Simulation summary

rev-vdW-DF2 gives WS2 in Pa-3 (at 0.5 GPa) an average volume per atom of 17.0 A^3/atom. As measured, WS2 (R3m) at ambient pressure has a volume of 17.74 Å³/atom (diffraction).

DFT-PBE predicts that trigonal Al$_2$Ga$_3$N$_6$Sc in P3m1 (under 2 GPa pressure) has an average volume per atom of 11.7 A^3/atom.

MACE-MPA-0+D3(BJ) (machine-learned potential) gives cubic perovskite caesium lead iodide an average volume per atom of 50.4 A^3/atom. Experiment gives CsPbI3 (Pnma) a volume of 47.46 Å³/atom (295 K, diffraction).

DFT-PBEsol predicts that ZnO (zinc(II) oxide) has an average volume per atom of 11.8 A^3/atom. As measured, it has a volume of 11.90 Å³/atom (293 K, diffraction).

DFT-PBE gives hexagonal GeRu in P6$_3$/mmc (B4-type starting model) an average volume per atom of 18.8 A^3/atom.

SevenNet-l3i5 (machine-learned potential) gives tetragonal Ba$_2$NbO$_6$Sc in P4/mmm an average volume per atom of 14.6 A^3/atom.

DFT-PBE predicts that rhombohedral CHfNTi in R3m (-0.5% strain applied along the [11$\bar{2}$0] axis) has an average volume per atom of 11.0 A^3/atom.

DFT-PBEsol predicts that hexagonal N$_3$Nb$_2$Ta in P$\bar{6}$m2 has an average volume per atom of 10.4 A^3/atom.